Simulation summary

When the calcium magnesium vanadium iodide CaMgVI$_{6}$ in P312 (+2% (0001) biaxial strain, out-of-plane dimension fixed) is calculated with r²SCAN+D3(BJ), the softest optical mode frequency at q = 0 (negative if unstable) is 45.55 cm-1.
We ran r²SCAN on Au3Al in P63/mmc and found that its crystal density is 15.31 g/cc, its ⟨d$_{NN}$⟩ is 2.823 angstrom, its a-axis lattice constant is 5.797 angstrom, its length of lattice vector c is 4.605 angstrom and its average distance from the Au site to its 12 nearest neighbors is 2.877 angstrom.
When MgNbVO2F8 in Cm (+1.2% uniaxial strain along [100]) is calculated with r²SCAN+D3(BJ), the softest optical mode frequency at q = 0 (negative if unstable) is 43.59 cm-1.
We ran SevenNet-l3i5 (machine-learned potential) on the lithium ruthenium chloride LiRuCl$_{6}$ in R$\bar{3}$ (remark: not the ground state) and found that its bulk elastic modulus is 12 GPa.
When KO (dipotassium peroxide) in P4$_{2}$/mnm is calculated with HSE06, the computed minimum direct energy gap is 3.192 eV and the median ħω of optical transitions is 12.60 eV.
We ran r²SCAN on the barium lead fluoride Ba$_{2}$PbF$_{6}$ in Immm and found that its direction-averaged hole mass m$_{h}$ (harmonic mean) is 3.058 m₀.
When ordered Hf$_{0.5}$Zr$_{0.5}$SeTe in P$\bar{3}$m1 (biaxially strained by +1% in the (0001) plane) is calculated with rVV10, the density of states N(E) averaged over approximately E$_{F}$ ± 0.2 eV is 0.261 states/eV per atom, the total energy per atom referenced to zero strain is 1.773 meV atom⁻¹ and the average in-plane normal stress (+ tensile, − compressive) is 0.997 GPa.
We ran PBEsol on CuGaGe2O6 in R3 and found that its formation enthalpy is -1.48 eV atom⁻¹.
Measurements on SrSe (Fm-3m) find a volume of 30.23 Å³/atom (diffraction). When rock-salt strontium monoselenide in Fm$\bar{3}$m is calculated with MS0, the volume is 31.2 Å³ per atom.
We ran r²SCAN on the Ba-Sr-Pd-Ga compound BaSrPdGa in R3m and found that its e-ph resistivity at room temperature (I ∥ ab) is 71.94 micro-ohm cm, its c-axis resistivity due to electron-phonon scattering at room temperature is 126.7 micro-ohm cm, its electron-phonon coupling strength λ is 0.729 and its electron mean free path at room temperature is 2.584 nm.
When TiGe$_{3}$C$_{4}$ in P3m1 is calculated with PBEsol, the θ$_{D}$ from the mean sound velocity is 617.5 K.
When BiMoN3 in Cmcm (-3% biaxial strain in the (001) plane) is calculated with mBJ, the computed VBM–CBM gap is 0.65 eV.
When the hafnium tantalum nitride HfTaN$_{2}$ in I4$_{1}$/amd is calculated with SOGGA, the formation enthalpy is -1.54 eV atom⁻¹.
When AgZnGaS3 in Cm is calculated with optB88-vdW, the softest optical mode frequency at q = 0 (negative if unstable) is 42.11 cm-1.
When ordered Sn$_{0.25}$Si$_{0.75}$ in C2/m is calculated with PET-OMat-S (machine-learned potential), the lattice thermal conductivity at room temperature, averaged over x, y and z is 27.99 W/(m K) and the orientation-averaged phonon thermal conductivity at room temperature for isotopically pure material is 30.11 W/(m K).
In experiments on BaIn2O4 (P21/c), the volume is 14.68 Å³/atom (diffraction). When the barium indium oxide BaIn$_{2}$O$_{4}$ in I4$_{1}$/amd is calculated with HISS+SOC, the volume is 15.7 Å³ per atom.